{"compound": "orthorhombic NbTi3Si4", "space_group": "Pmmm", "system": "neutral vacancy on the silicon sublattice (site 1 of 2), supercell size: 32 atoms", "method": "PBE", "avg. 1NN radial relaxation around the defect (+ outward, − inward) [angstrom]": -0.030, "greatest distance moved by any host atom [angstrom]": 0.121}
{"compound": "low-cristobalite gallium phosphate (110)", "system": "5.0 Å thin film", "method": "HSE06@PBE", "computed smallest direct gap [eV]": 6.415, "expt.": "bulk GaPO4 (P3121): band gap = 7.1 eV"}
{"compound": "orthorhombic TiNb7N8", "space_group": "Pmm2", "system": "neutral vacancy on the nitrogen sublattice (site 3 of 4), relative to the pure elements, supercell of 32 atoms", "method": "PBEsol", "formation energy E_f [eV]": 3.08}
{"compound": "zhangpeishanite (BaFCl)", "system": "(100) slab, 8.9 Å thin film", "method": "HSE06@PBE", "computed smallest direct gap [eV]": 6.377}
{"compound": "nickel monoaluminide", "system": "slab model of the (11-20) surface, roughly 8 Å in thickness, a {110} face of the cubic parent, outermost aluminum substituted with indium", "method": "PBE", "mean NN distance [angstrom]": 2.466, "z_max − z_min of the atomic positions [angstrom]": 7.915, "substituent–host nearest-neighbor distance in the film [angstrom]": 2.632}
{"compound": "orthorhombic tantalum pentoxide (010)", "space_group": "Cmmm", "system": "6.5 Å thin film", "method": "PW91", "remark": "doubtful: it includes the strain energy of another functional's geometry", "surface formation energy [J m⁻²]": 0.57}
{"compound": "W2MoReSeS7", "system": "2D slab", "method": "PBEsol", "remark": "doubtful", "N(E) within ~0.4 eV of E_F [states/eV per atom]": 0.345, "spin polarization near the Fermi level [%]": 22.22}
{"compound": "α-aluminum sulfide", "space_group": "P61", "system": "neutral vacancy on the aluminum sublattice (5-fold site), supercell size: 30 atoms", "method": "PBE", "cell spin magnetic moment [μ_B]": 1, "largest local spin magnetic moment μ_spin [μ_B]": 0.289}
{"compound": "orthorhombic SrCaSn", "space_group": "Pnma", "method": "PBEsol", "volume [Å³/atom]": 33.8, "expt.": "volume = 35.12 Å³/atom (diffraction)"}
{"compound": "rhombohedral PbZnSeTe", "space_group": "R3m", "system": "2D slab, N = 4 layers", "method": "HSE06", "computed smallest direct gap [eV]": 1.042}
{"compound": "monoclinic tungsten disulfide", "space_group": "Cm", "method": "PBE+D3(BJ)", "volumetric mass density [g cm⁻³]": 7.906, "mean NN distance [angstrom]": 2.407, "average nearest-neighbor distance around W (CN = 6) [angstrom]": 2.407, "expt.": "WS2 (phase not stated): density = 7.5 g/cm³ (hexagonal)"}
{"compound": "monoclinic ZrSnSSe3", "space_group": "Cm", "system": "2D slab, N = 2 layers", "method": "PBE+D3(BJ)", "cleavage energy E_cl [J m⁻²]": 0.40}
{"compound": "MnP-type palladium monogermanide", "space_group": "Pnma", "system": "substitutional silicon on the germanium site, Si doping level: 25%", "method": "PBE", "cell length a [angstrom]": 5.839, "lattice parameter b [angstrom]": 3.512, "c lattice constant [angstrom]": 6.322, "average distance from the dopant site to its 8 nearest neighbors [angstrom]": 2.637, "atomic volume change ΔΩ/Ω_0 [%]": -2.289}
{"compound": "wurtzite cadmium telluride", "system": "neutral antisite cadmium on the tellurium sublattice, in the cadmium-rich limit, using a cell of 36 atoms", "method": "MACE-MPA-0 (machine-learned potential)", "formation energy E_f [eV]": 1.37}
{"compound": "CsCl-type TlI", "space_group": "Pm-3m", "system": "(110) surface, 14.9 Å film", "method": "SCAN", "electron affinity [eV]": 3.73, "expt.": "TlI (Cmcm): electron affinity = 3 eV (p-type)"}
{"compound": "trigonal HfTi2SnO8", "space_group": "P3m1", "method": "PBEsol", "remark": "doubtful: the cell and its end members may not have kept one structure", "alloy formation enthalpy from the P3m1 parent compounds HfTi3O8 and HfSn3O8 [meV/atom]": -15.24}